Computed values

Within r2SCAN meta-GGA, N substituting for O (next to 1 Al and 2 Nb) in AlNbO4 in Pbcn (1 in 32) is found to have a substitutional energy of 5.0 eV.
Within DFT (PBEsol), NbSi₄W in C2/m, No. 12 (remark: without LO-TO splitting) is found to have a highest-frequency Γ mode without LO–TO splitting of 398 1/cm.
A two-dimensional crystal of Br₃V in R3̄, No. 148 (2 ML) was studied in r2SCAN meta-GGA, where its E_vac − E_VBM equals 6.2 eV.
Substitutional Au on the Cu site (Au_Cu) (8-fold site) in CaCu5-type Cu₅La (doped with 10% gold) was studied in DFT (PBEsol), where its near-Fermi-level density of states (DOS, window half-width ≈ 0.4 eV) equals 0.592 states/eV per atom.
A (110) slab of ordered PbSe₀.₅S₀.₅ in P4/mmm, No. 123 (9.2 Å thick) was studied in DFT-LDA, where its E_vac − E_CBM equals 4.1 eV.
Within DFT (PBEsol), Co₄Cu₃FeMn₄Ni₄ in I4mm, No. 107 is found to have a near-Fermi-level density of states (DOS, window half-width ≈ 0.4 eV) of 0.969 states/eV per atom, a spin polarization near the Fermi level of 4.27 % and a maximum local spin moment of 2.797 μB.
Substitutional Cd on the Al site (Cd_Al) (site 2 of 3) in Al₃Be₂GaO₈ in Pm, No. 6 (1 of 9 replaced) was studied in r²SCAN+D3(BJ)-ATM (remark: doubtful: it includes the strain energy of another functional's geometry), where its substitutional energy equals 7.9 eV.
A (112̄0) slab of PbSe₂Sn in R3̄m, No. 166 (6.5 Å thick) was studied in DFT (PBE), where its surface energy σ equals 0.5 J/m2.
A neutral N interstitial (Nᵢ) in B₆N₅P in P31m, No. 157 (pure-element reservoirs, 36-atom supercell) was studied in DFT (PBEsol), where its E_f equals 5.8 eV.
Within DFT (PBEsol), Co4HfZrSi2Ge2 in Amm2 is found to have an average distance from Ge to its 5 nearest neighbors of 2.307 Å.
Within DFT (PBE), AlB₃P₂Sb₂ in Pm, No. 6 is found to have a V/N of 17 A^3/atom.
HfO₄W in P4̄2₁m, No. 113 was studied in r2SCAN meta-GGA, where its near-Fermi-level density of states (DOS, window half-width ≈ 0.4 eV) equals 0.253 states/eV per atom.
Within SevenNet-l3i5 (machine-learned potential), substitutional Pb on the Ga site (Pb_Ga) in ordered In₀.₅Ga₀.₅P in Pmn2₁, No. 31 (doped at 1 in 8, biaxially strained by -2.25% in the (001) plane) is found to have a substitutional energy of 1.6 eV.
Within HSE06@PBE, the (100) surface of Mg2Cd2HgTeSe4 in C2 (9.7 Å film) is found to have a theoretical direct gap E_g,dir of 2.031 eV.
Within DFT-LDA, substitutional Pb on the Al site (Pb_Al) in AlBN₂ in P4̄m2, No. 115 (1 of 8 replaced) (remark: doubtful: it includes the strain energy of another functional's geometry) is found to have a substitutional energy of 8.6 eV.
When Te2W (1T' monolayer, Pmn21) is measured, the band gap is 0.06 eV (monolayer, film, doped, ARPES). A two-dimensional crystal of orthorhombic Te₂W (number of layers: 1) was studied in PW91, where its theoretical E_g equals 0.0 eV.